potassium cadmium antimonide (KCdSb) (space group P4/nmm), (100) slab, 9.6 Å film by RPBE => ionisation energy 2.90 eV
ordered Hf₀.₂₅Zr₀.₇₅S₂ (space group P-3m1), two-dimensional crystal, 1 layer by LDA => ionisation energy 6.55 eV
lead(II) oxide, two-dimensional crystal by r²SCAN => ionisation energy 5.00 eV
BiSbSeTe2 (space group R3m), sheet, 2 layers by LDA (remark: doubtful) => ionisation energy 5.23 eV
Al₆SbAs₅(10-10) surface (space group P31m), 6.1 Å film by HSE06@PBE => ionisation energy 5.63 eV
CdI2-type hafnium diselenide, two-dimensional crystal, 2 layers by HSE06@PBE => ionisation energy 5.98 eV
wurtzite gallium nitride(10-10) surface (space group P6₃mc), 8.4 Å film by PBE => ionisation energy 5.65 eV [measured: GaN (P63mc): ionisation energy 7.5 eV (p-type; sum of electron affinity and band gap)]
GaAlN2 (space group Pmn21), (100) surface, 9.4 Å film by PBE => ionisation energy 5.86 eV
WMoS₃Se (space group Pm), two-dimensional crystal, 2 layers by PBE+rVV10L (remark: doubtful) => ionisation energy 5.63 eV
wurtzite zinc oxide(10-10) surface (space group P6₃mc), 14.2 Å film by PBEsol => ionisation energy 5.75 eV [measured: ionisation energy 7.82 eV ((10-10) face)]
ordered SnS₁.₅Se₀.₅ (space group Cm), two-dimensional crystal, 1 layer by HSE06@PBE (remark: doubtful) => ionisation energy 6.76 eV
sodium gallium telluride (NaGaTe₂) (space group I4/mcm), (101) slab, 15.5 Å film by LDA => ionisation energy 5.05 eV
calcium hydride(110) surface (space group Fm-3m), 11.4 Å film by HSE06 => ionisation energy 3.44 eV
Zn2PBr (space group R3m), sheet, 4 layers by HSEsol (remark: doubtful) => ionisation energy 4.56 eV
zinc-blende AlP (space group F-43m), (110) surface, 9.7 Å film by LDA => ionisation energy 5.86 eV
cubic aluminum arsenide(110) surface, 18.1 Å film by r2SCAN+D3(BJ) => ionisation energy 5.61 eV [measured: AlAs (F-43m): ionisation energy 6 eV]
bismuth sulfide (space group R-3m), two-dimensional crystal, 1 layer by rev-vdW-DF2 => ionisation energy 6.61 eV
Hf2ZrTiS8, sheet by HSE06 => ionisation energy 6.84 eV
ordered Ga₀.₅Al₀.₅As(11-20) surface (space group P3m1), 4.0 Å film by PBEsol => ionisation energy 5.66 eV
TlBiSeTe(11-20) surface (space group R3m), 8.7 Å film by r²SCAN => ionisation energy 4.73 eV
magnesium cadmium oxide (Mg₅CdO₆) (space group C2/m), (100) slab, 9.2 Å film by PBE => ionisation energy 4.43 eV
HfZrO4 (space group P21/m), (010) surface, 7.2 Å film by PBE => ionisation energy 5.98 eV
ZrTiO4 (space group Pmn21), (100) surface, 5.9 Å film by PBE+U => ionisation energy 7.27 eV
Janus SnSSe, two-dimensional crystal, 1 layer by PBE+D3(BJ) (remark: doubtful) => ionisation energy 5.97 eV